DFT (PBE) run on Al1 Ga5 P6 (Cm, monoclinic) finished: volume = 20.8 A^3/atom
DFT (PBE) run on B1 calcium monosulfide, +1.2% isotropic strain within the (111) plane finished: volume = 23.6 A^3/atom; vs expt.: unstrained CaS (Fm-3m): volume = 23.03 Å³/atom (diffraction)
DFT (PBE) run on Mn1 O6 Sn1 Sr2 (P4/mmm, tetragonal) (remark: not the ground state) finished: volume = 12.7 A^3/atom
PET-MAD-S 1.6 (machine-learned potential) run on Hf2 Ni3 Si4 (Cmce, orthorhombic), +2% isotropic strain within the (001) plane finished: volume = 13.6 A^3/atom
SevenNet-l3i5+D3(BJ) (machine-learned potential) run on cubic perovskite potassium cadmium trifluoride finished: volume = 17.5 A^3/atom; vs expt.: KCdF3 (Pnma): volume = 16.13 Å³/atom (diffraction)
PET-OMat-S (machine-learned potential) run on Fe1 Mn1 Ni5 Pt1 (P4/mmm, tetragonal) finished: volume = 11.8 A^3/atom
DFT-LDA run on Fe1 Nb4 Si1 (P4/mcc, tetragonal) finished: volume = 15.3 A^3/atom
DFT (PBEsol) run on silver gallium disulfide (AgGaS2) (Pmn2_1, orthorhombic) finished: volume = 21.5 A^3/atom; vs expt.: AgGaS2 (I-42d): volume = 21.30 Å³/atom (diffraction)
DFT (PBE) run on C1 Pb1 Sc3 (Pm-3m, cubic) finished: volume = 18.9 A^3/atom
WC run on strontium orthovanadate (Sr3V2O8) (R-3m, rhombohedral) finished: volume = 13.9 A^3/atom; vs expt.: volume = 14.10 Å³/atom (diffraction)
r2SCAN meta-GGA run on TaVWN3 (Amm2), +1.2% uniaxial strain along [001] finished: volume = 10.0 A^3/atom
EAM (force field) run on Al12 Mo1 Ta1 Ti2 (P4/mmm, tetragonal) (remark: doubtful: it relaxed to a cell whose proportions differ from the given one's by over 8%) finished: volume = 16.9 A^3/atom